Simulation summary

## chalcopyrite magnesium silicon arsenide, point defect P(As), 1 in 16
r2SCAN results
substitution energy: -0.17 eV

## Au3Pd2Sb2Si3 (space group P2/m)
PBEsol results
average nearest-neighbor distance around Sb (CN = 10): 2.988 Å

## O12Se4SnTi (space group P-1)
PBE results
remark: doubtful: it includes the strain energy of another functional's geometry
enthalpy of formation: -1.24 eV per atom

## ordered PbS0.5Se0.5 (space group R-3m)
HSE06 results
calculated energy gap: 0.72 eV
measured: PbS0.5Se0.5 (alloy, Fm-3m): band gap 0.33 eV (300 K)

## In3P2Sb (space group P3m1), Bi substituting for Sb, 1 in 4
PET-OMat-S (machine-learned potential) results
substitution energy: 0.43 eV

## MoS4V (space group P-6m2), point defect Sb(S) (next to 3 Mo), 1 in 16
PBE+D3(BJ) results
a-axis length: 3.155 Å
unit-cell parameter c: 11.77 Å
average distance from the dopant site to its 3 nearest neighbors: 2.789 Å
relative change in mean atomic volume: 0.371 %

## (11-20)-oriented ordered HgS0.5Se0.5 surface (space group P3m1), 6.4 Å film
PBE results
electron affinity: 4.33 eV

## Al2CoPt (space group P4/mmm)
SevenNet-0 (machine-learned potential) results
bulk elastic modulus: 169 GPa